formula	space group	method	volume [Å³/atom]	expt.
Fe	Fm-3m	rSCAN	9.9	Fe (Im-3m): volume 11.78 Å³/atom (298 K, diffraction)